{"formula": "ordered MgAuAl₀.₇₅Ga₀.₂₅", "sg": "P4̄3m", "xc": "PBEsol", "heat of formation [eV/atom]": -0.4}
{"formula": "Al₂NP", "sg": "R3m", "case": "(0001)-plane biaxial strain: -1.5%", "xc": "PBEsol", "energy difference ΔE with respect to the unstrained lattice [meV/atom]": 4.074, "mean biaxial stress (tension positive) [GPa]": -3.209}
{"formula": "Ru2Cu", "sg": "I4/mmm", "xc": "LDA", "N(E) within ~0.2 eV of EF [states/eV per atom]": 0.743, "average band velocity magnitude at EF [10⁵ m/s]": 4.976}
{"formula": "Ba₂ScTiO₆", "sg": "Fm3̄m", "case": "lattice fixed to that of Ba₂ScSnO₆", "xc": "r2SCAN", "calculated bandgap energy [eV]": 0.0}
{"formula": "SnO₂ (tin(IV) oxide)", "sg": "I4̄", "xc": "PBEsol", "mean atomic volume [Å^3/atom]": 24, "experimental value": "SnO2 (P42/mnm): volume 11.91 Å³/atom (diffraction)"}
{"formula": "SrPtH4", "sg": "Immm", "xc": "r2SCAN", "calculated Eg (direct) [eV]": 2.302}
{"formula": "YHfCu", "sg": "P4/nmm", "xc": "MACE-MPA-0 (machine-learned potential)", "arithmetic mean of the Voigt and Reuss shear moduli [GPa]": 31.42, "Young's modulus (Voigt–Reuss–Hill average) [GPa]": 82.63, "C11 [GPa]": 101.9, "C12 [GPa]": 62.44, "C13 [GPa]": 55.74, "C33 [GPa]": 119.2}
{"formula": "MgThBr₆", "sg": "C2/m", "xc": "PET-MAD-S 1.6+D3(BJ) (machine-learned potential)", "remark": "without LO-TO splitting", "highest phonon wavenumber at q = 0 (without LO–TO splitting) [cm^-1]": 248}